{"compound": "TiMo2NiGe8", "space_group": "No. 6", "method": "SevenNet-l3i5 (machine-learned potential)", "heat of formation [eV per atom]": -0.18}
{"compound": "LuGaO3", "space_group": "No. 194", "method": "PBE", "heat of formation [eV per atom]": -2.68}
{"compound": "ordered Ba0.5Sr0.5ZrO3", "space_group": "No. 38", "system": "-0.5% biaxial strain in the (001) plane", "method": "MACE-MPA-0 (machine-learned potential)", "atomic volume [Å3/atom]": 15.0}
{"compound": "W2Ta3", "space_group": "No. 69", "system": "-1% uniaxial strain along [100]", "method": "EAM (force field)", "elastic strain energy [meV per atom]": 1.106, "σ (uniaxial, tension positive) [GPa]": -2.072}
{"compound": "ordered Sn0.1Si0.9", "space_group": "No. 44", "method": "GFN1-xTB (tight binding)", "GH [GPa]": 41.72, "Hill Young's modulus EH [GPa]": 107.3, "Poisson's ratio (Hill)": 0.285, "empirically estimated Vickers hardness [GPa]": 6.300, "longitudinal sound velocity vl (polycrystalline) [km/s]": 7.157}
{"compound": "PtAl2", "space_group": "No. 225", "system": "on the lattice of PtIn2", "method": "LDA (VWN)", "computed band gap Eg [eV]": 0.00}
{"compound": "VWO5", "space_group": "No. 26", "method": "PBEsol", "DOS within ~0.4 eV of EF [states/eV per atom]": 0.328}
{"compound": "α-quartz GeO2", "space_group": "No. 154", "system": "-0.75% uniaxial strain along [1-100]", "method": "WC", "electron band mass [m0]": 0.40}
{"compound": "ordered Sn0.5Ge0.5Si2N4", "space_group": "No. 6", "system": "-2.4% uniaxial strain along [100]", "method": "PBE+D3", "computed band gap Eg [eV]": 2.87}
{"compound": "Ta2NbVO10", "space_group": "No. 6", "method": "PBE", "remark": "doubtful", "electron band mass [m0]": 1.98}
{"compound": "Ni3Cu3InBi", "space_group": "No. 6", "method": "PBE", "DOS within ~0.2 eV of EF [states/eV per atom]": 0.529}
{"compound": "V6CN5", "space_group": "P2/m", "system": "+1% biaxial strain in the (001) plane", "method": "PET-MAD-S 1.6 (machine-learned potential)", "elastic strain energy [meV per atom]": 1.978, "avg. in-plane stress (+ = tension) [GPa]": 3.588}
{"compound": "YScInN3", "space_group": "No. 8", "system": "+3% shear strain between [001] and [010]", "method": "PBEsol", "computed band gap Eg [eV]": 0.89}
{"compound": "TiNiSi", "space_group": "No. 189", "method": "PBE", "remark": "doubtful: it includes the strain energy of another functional's geometry", "heat of formation [eV per atom]": -0.80}
{"compound": "ZrSiO4", "space_group": "Cmmm", "system": "at 12 GPa", "method": "r2SCAN", "computed min. direct gap [eV]": 2.140}
{"compound": "YScAl2O6", "space_group": "No. 164", "method": "MACE-MPA-0+D3(BJ) (machine-learned potential)", "compression modulus [GPa]": 181}
{"compound": "Nb5N6", "space_group": "No. 193", "method": "LAK", "remark": "doubtful", "DOS within ~0.4 eV of EF [states/eV per atom]": 0.279}
{"compound": "TiSi4C4Sn", "space_group": "No. 156", "method": "PBE", "computed band gap Eg [eV]": 0.00}
{"compound": "rhombohedral BiFeO3", "system": "+0.75% biaxial strain in the (0001) plane", "method": "PBEsol", "atomic volume [Å3/atom]": 12.2, "lab value": "unstrained BiFeO3 (R3c): volume = 12.47 Å³/atom (295 K, diffraction)"}
{"compound": "MnP-type NiSi", "system": "+3.38% shear strain between [100] and [010]", "method": "r2SCAN", "DOS within ~0.2 eV of EF [states/eV per atom]": 0.274}
{"compound": "CoCu3", "space_group": "No. 65", "system": "+3% uniaxial strain along [100]", "method": "MEAM (force field)", "elastic strain energy [meV per atom]": 4.557, "σ (uniaxial, tension positive) [GPa]": 3.913}
{"compound": "GeSiO4", "space_group": "I-4", "system": "-1% uniaxial strain along [001]", "method": "PBEsol", "strain averaged over the two transverse directions [%]": 0.413}
{"compound": "AuIn3", "space_group": "Pm-3n", "system": "on the lattice of AuTl3", "method": "r2SCAN", "computed band gap Eg [eV]": 0.00}
{"compound": "ordered Mg0.5Cd0.5ZnSiO4", "space_group": "No. 5", "system": "-1% biaxial strain in the (010) plane", "method": "WC", "electron band mass [m0]": 0.34}